DFT (PBE) run on rock-salt KCl [Fm-3m] finished: isotropic modulus of rigidity = 9.26 GPa, E_iso = 23.4 GPa, orientation-averaged Poisson's ratio = 0.263, elastic constant C11 = 36.5 GPa, elastic constant C12 = 6.4 GPa, elastic constant C13 = 6.4 GPa; vs measured: shear modulus 9.5 GPa (rock salt, 295 K, Hill average from single-crystal elastic constants, ultrasonic pulse), Young's modulus 25 GPa (cubic, 293 K, polycrystalline average calculated from single-crystal elastic data), Poisson's ratio 0.279 (295 K, Voigt-Reuss-Hill average of measured elastic constants), C11 40 GPa (NaCl type, single crystal), C12 6.9 GPa (cubic, single crystal, 298 K, adiabatic)
HSE06 hybrid DFT run on nickel orthoborate (Ni3(BO3)2) [Pnnm], DFT+U geometry obtained with the r2SCAN functional (remark: on the structure from r²SCAN+U, of the electrons alone, at long wavelengths) finished: optical refractive index = 1.90, refractive index anisotropy (Δn) = 0.0561
PET-MAD, Reuss's bound at 300 K, on a structure that the potential relaxed and DFT didn't run on cubic strontium fluoride [Fm-3m] finished: bulk modulus B = 69 GPa; vs measured: bulk modulus 68.08 GPa (fluorite, 300 K, isothermal, ultrasonic pulse)
rVV10 run on TiBr2 [P-3m1] finished: volume per atom = 25 A^3/atom
vdW-DF-cx run on zinc-blende cadmium selenide finished: formation energy from the elements = -0.5 eV per atom; vs measured: CdSe (hexagonal, P63mc): formation enthalpy -144.8 kJ/mol (298 K)
r²SCAN0 run on CsLaP4O12 [P21] finished: formation energy from the elements = -2.7 eV per atom
RPA run on magnesium silicide (Mg2Si) [Fm-3m], with r2SCAN cell and atomic positions finished: cohesion energy = 2.62 eV per atom
B3LYP run on BiCdClO2 [P21/m] (remark: it relaxed far from the starting structure) finished: volume per atom = 22 A^3/atom; vs measured: volume 18.65 Å³/atom (293 K, diffraction)
DFT (PBEsol) run on zinc-blende gallium phosphide [F-43m] finished: volume per atom = 20 A^3/atom; vs measured: volume 20.24 Å³/atom (diffraction)
CAM-B3LYP run on Bi6Cu3S10I [Pnma], on the r2SCAN structure finished: theoretical minimum direct band gap = 3.83 eV
r2SCAN meta-GGA run on β-potassium hexafluoroaluminate finished: lattice constant a = 13.263 Å, unit-cell edge length c = 8.573 Å
r²SCAN+D3 run on Fe2(SeO3)3 [P63/m] (remark: D3 may have made this false; in its own antiferromagnetic order) finished: net spin moment = 0.0 Bohr magnetons per atom
vdW-DF-cx run on aluminum nitride (AlN) [F-43m] finished: volume per atom = 11 A^3/atom; vs measured: AlN (P63mc): volume 10.43 Å³/atom (diffraction)
optB86b-vdW run on phosphorus pentaselenide (P2Se5) [P21/c] finished: formation energy from the elements = 0.0 eV per atom
optB86b-vdW run on daubréelite (iron chromium sulfide) finished: volume per atom = 17 A^3/atom; vs measured: volume 17.83 Å³/atom (diffraction)
HSE06, corrected for spin-orbit coupling run on vacancy-ordered double perovskite cesium tin(IV) iodide finished: theoretical energy gap = 1.0 eV